First-principles data

W3NbS4Te4 [Pm] was studied in DFT-PBEsol (remark: doubtful: it includes the strain energy of another functional's geometry), where its formation energy per atom equals -0.5 eV atom⁻¹.
monoclinic magnesium orthosilicate [C2/m] (at p = 7.5 GPa) was studied in DFT-PBE, where its ΔH relative to Pnma equals 237.4 meV per atom.
Within DFT-PBE, InAlSb2 [R3m] (+2.25% shear strain between [11-20] and [0001]) (remark: without LO-TO splitting) is found to have a highest-frequency Γ mode without LO–TO splitting of 298 1/cm.
TiSn3S4Se4 [Cm] was studied in PET-OMAD-S (machine-learned potential), where its average volume per atom equals 24 Å^3/atom.
Within DFT (LDA), Ti4InAlN2 [P-6m2] (-1.2% biaxial strain in the (11-20) plane) is found to have a N(E) within ~0.2 eV of EF of 0.474 states/eV per atom.
Within MACE-MPA-0 (machine-learned potential), In2Ga2SeTe3 [Fmm2] (-1.5% biaxial strain in the (100) plane) is found to have a strain energy Es of 1.449 meV per atom and an average in-plane stress (tensile positive) of -0.537 GPa.
rutile nickel fluoride was studied in RPBE (remark: not the ground state), where its net magnetic moment μ equals 0.7 μB/atom.
Within DFT-PBE, V7Cu3B2C6 [P6/mmm] is found to have a formation energy per atom of 0.1 eV atom⁻¹.
WReO6 [P4/mmm] was studied in LAK, where its N(E) within ~0.2 eV of EF equals 0.172 states/eV per atom.
Within PET-OMat-S (machine-learned potential), hexagonal WRh3 [P63/mmc] is found to have a formation energy per atom of -0.3 eV atom⁻¹.
orthorhombic Sr4Sc2Ni2O9 [Fmmm] was studied in DFT (r2SCAN), where its maximum local spin moment equals 1.380 μB.
Within PET-OMAD-S (machine-learned potential), rock-salt PbTe [Fm-3m] is found to have an average volume per atom of 33 Å^3/atom. In experiments on it, the volume is 33.60 Å³/atom (diffraction).
gray tin (tin) (under biaxial strain of -0.5% in the (001) plane) was studied in PBE+D3(BJ), where its average volume per atom equals 36 Å^3/atom. Experiment gives unstrained Sn (Fd-3m) a volume of 34.19 Å³/atom (diffraction).
Within DFT-PBEsol, tetragonal Sr2TiZrO6 [P4/mmm] (at p = 4 GPa) is found to have a change in cell volume of -2.158 %.
trigonal Au9Ag2CuIn3 [P3m1] (at p = 8 GPa) was studied in DFT-PBE, where its change in cell volume equals -6.987 %.
La2WO6 [I-42m] (-2% biaxial strain in the (001) plane) was studied in CHGNet 0.3.0 (machine-learned potential), where its strain energy Es equals 4.322 meV per atom and its average in-plane stress (tensile positive) equals -1.941 GPa.
Within DFT-PBEsol, tetragonal CrTiN2 [P4/mmm] (+1.2% [001] uniaxial strain) is found to have a length of lattice vector a of 2.935 Å, a lattice parameter c of 4.181 Å, a density of 5.896 g/cm^3, a nearest-neighbor distance averaged over all atoms of 2.075 Å, a min. Ti–1NN distance of 2.075 Å and a distance from Ti to its farthest first-shell neighbor of 2.091 Å.
tetragonal Sr2ZnH6 [I4/mmm] was studied in WC, where its electron band mass equals 0.38 m_0.
wurtzite aluminum nitride [P63mc] was studied in vdW-DF-C09, where its wavenumber of the lowest-lying optical phonon at the Brillouin zone centre (negative if imaginary) equals 232.1 1/cm.
Within DFT-PBE, monoclinic SnGeSi4As8 [Pm] is found to have a N(E) within ~0.4 eV of EF of 0.266 states/eV per atom.
hexagonal TaNbCo4 [P-6m2] (FM state) was studied in DFT-PBE, where its N(E) within ~0.4 eV of EF equals 1.476 states/eV per atom, its spin polarisation near the Fermi level equals -8.77 % and its maximum local spin moment equals 0.770 μB.
Within DFT-PBE, rhombohedral AlNb2Mo3Co7 [R3m] is found to have a N(E) within ~0.4 eV of EF of 1.219 states/eV per atom, a spin polarisation near the Fermi level of -5.68 % and a maximum local spin moment of 1.113 μB.
cubic Ba2CrReO6 [Fm-3m] was studied in DFT-PBE (remark: doubtful), where its net magnetic moment μ equals 0.1 μB/atom.
tetragonal zirconium germanate [P4/nbm] was studied in DFT-PBEsol, where its electron band mass equals 1.05 m_0.
Within HSE03, rhombohedral HZO [R-3m] (at p = 6 GPa) is found to have a calculated minimum direct band gap of 5.067 eV.
Within DFT (LDA), an ultrathin sheet of Bi2Te2Se is found to have an electron affinity χ of 4.7 eV.
trigonal LaAgOSe [P3m1] was studied in MACE-MPA-0 (machine-learned potential) (remark: doubtful; without LO-TO splitting), where its highest-frequency Γ mode without LO–TO splitting equals 238 1/cm.
trigonal Ba3ZnV2O9 [P-3m1] was studied in PBE+U, where its formation energy per atom equals -2.7 eV atom⁻¹.
Within SCAN, monoclinic PtNi2GeSi2 [Pm] (remark: doubtful: it includes the strain energy of another functional's geometry) is found to have a formation energy per atom of -0.4 eV atom⁻¹.
trigonal Ti3Nb3Al2C4 [P-3m1] was studied in DFT-PBE, where its formation energy per atom equals -0.7 eV atom⁻¹.
Within DFT-PBEsol, an ultrathin sheet of Ge2SSe (+1% equibiaxial in-plane strain) is found to have an ionization potential of 4.5 eV.
Within DFT-PBEsol, tetragonal GeSi9 [I-4m2] is found to have a formation energy per atom of 0.0 eV atom⁻¹.